Computed values

Within PET-OMat-S (machine-learned potential), CuInAsCl (I212121) (+2% (100) biaxial strain) is found to have an atomic volume of 26.0 Å³/atom. SbSI (Pnma) (+2% (001) biaxial strain) was studied in MACE-MPA-0+D3(BJ) (machine-learned potential), where its atomic volume equals 30.5 Å³/atom. Experimentally, unstrained SbSI (Pnma) has a volume of 29.49 Å³/atom (diffraction). CaCNSb (R3m) (at 1.5 gigapascals) was studied in PBE, where its atomic volume equals 22.8 Å³/atom. B2 CoAl (at 3 gigapascals) was studied in MEAM (force field), where its atomic volume equals 11.5 Å³/atom. ZnBAlS4 (I-4) was studied in PET-MAD-S 1.6+D3(BJ) (machine-learned potential), where its atomic volume equals 18.4 Å³/atom. HfSnO4 (R-3m) was studied in PBEsol, where its atomic volume equals 10.8 Å³/atom. Within optB86b-vdW, NbWAl6 (P4/mmm) (at 16 gigapascals) is found to have an atomic volume of 14.0 Å³/atom. WNbS2Se2 (P3m1) (+0.8% (0001) biaxial strain) was studied in GFN1-xTB (tight binding), where its atomic volume equals 17.8 Å³/atom. Within PBEsol, ordered In0.5Ga0.5Te0.5Se0.5 (Ima2) is found to have an atomic volume of 26.6 Å³/atom. Within MACE-MPA-0+D3(BJ) (machine-learned potential), Al8P3As5 (P2) is found to have an atomic volume of 21.7 Å³/atom. Within PBE, Sn5S4Se (Immm) (-1% biaxial strain in the (001) plane) is found to have an atomic volume of 25.2 Å³/atom. RuCo2NiSi8 (R3m) (-2% strain applied along the [0001] axis) was studied in GFN1-xTB (tight binding), where its atomic volume equals 14.5 Å³/atom.